1. EuLaI4 [C2/c]: PBEsol lattice parameter a 10.04 Å, b 14.48 Å, unit-cell parameter c 7.449 Å [measured: b = 14.791 Å (single crystal, 293 K, single-crystal X-ray diffraction, on the paper's own axes)]
2. Co2Al2Ge [P-3m1], neutral Co interstitial (Co(i)), 30-atom cell, chemical potentials of the pure elements: HSE06 (remark: doubtful: it includes the strain energy of another functional's geometry) ΔEf -1.31 eV
3. NbWS2Te2, Cl on the S site (Cl(S)) (next to 2 Nb and 1 W) in a sheet, substituted fraction x = 1/12: r2SCAN+SOC (remark: doubtful: the cells may differ in a second way, such as a distortion that only some of them made, so their differences needn't come from the stated change) DOS within ~0.4 eV of EF 0.458 states/eV per atom
4. Ni(10-11) [R-3m], 10.5 Å thick film: HSE06 net magnetization 0.89 μ_B/atom
5. Rb2CoF4(001) [I4/mmm], 20.5 Å thick film: MS0 (remark: doubtful) DOS within ~0.2 eV of EF 0.443 states/eV per atom, electron spin polarization in an energy window around EF -100 %, largest atomic spin magnetic moment 2.752 μ_B
6. BaNi3(11-20) [R-3m], 6.1 Å thick film: r2SCAN+rVV10 DOS within ~0.2 eV of EF 0.710 states/eV per atom, electron spin polarization in an energy window around EF -42.04 %, largest atomic spin magnetic moment 0.769 μ_B
7. CsPbCl2Br(100) [P4/mbm], 7.7 Å thick film: PBEsol E_vac − E_CBM 3.26 eV
8. Ca4BiTe2Br [I4/mmm]: HISS+SOC (remark: doubtful) electron effective mass 0.35 m0
9. L21 Zr2TiAl(110), 9.5 Å thick film: r²SCAN electron work function 3.96 eV
10. Ca2Mg3Zn [P63/mmc], neutral Mg-on-Zn antisite, 36-atom cell, from the pure elements: HSE06 (remark: doubtful: it includes the strain energy of another functional's geometry) ΔEf 0.32 eV
11. PtPdTe3Se, two-dimensional structure: vdW-DF-C09 (remark: doubtful) electron work function 5.41 eV
12. RaAg2SiSe4 [I222]: PET-MAD-S 1.6+D3(BJ) (machine-learned potential) (remark: doubtful) volume 27.0 A^3/atom
13. Zr6NiSi5 [C2/m], close pair: r²SCAN DOS within ~0.4 eV of EF 0.547 states/eV per atom
14. La2PtSn2 [C2/m], (010) surface, 4.6 Å film: PET-OMAD-S (machine-learned potential) surface energy γ 0.97 J/m2
15. BeZn3Se4 [R3m]: HSE06 calculated direct band gap 2.757 eV
16. Pt2SSe2Te [P21]: r2SCAN+rVV10 calculated direct band gap 1.346 eV
17. In2AsPS6 [Imm2]: HSE06 (remark: doubtful: two programs disagree under PBEsol) calculated energy gap 2.03 eV
18. MgSc3Au2 [Pmc2_1], Sn on the Mg site (Sn(Mg)), substituted fraction x = 1/4: r²SCAN ΔE_sub -0.19 eV
19. RuSn4(110) [Ccce], 10.9 Å thick film: HSE06 calculated energy gap 0.00 eV
20. CaPtH4, film, in (001) orientation,, ~10 Å thick, indexed on the ordered crystal's axes, outermost H replaced by Br: LDA calculated energy gap 0.00 eV
21. CsK2At3(11-20) [P-3m1], 10.4 Å thick film: HSE06 surface energy γ 0.14 J/m2
22. CoPd(11-20) [P-6m2], 6.6 Å thick film: r²SCAN surface energy γ 1.82 J/m2
23. RhCu5Al6(010) [Cmmm], 12.6 Å thick film: HISS electron work function 4.76 eV
24. YMoN3 [Pmc21], (010) surface, 11.8 Å film: HSE06 mean nearest-neighbour distance 1.917 Å, height difference between the highest and lowest nuclei in the film 10.34 Å, shortest nearest-neighbor distance 1.765 Å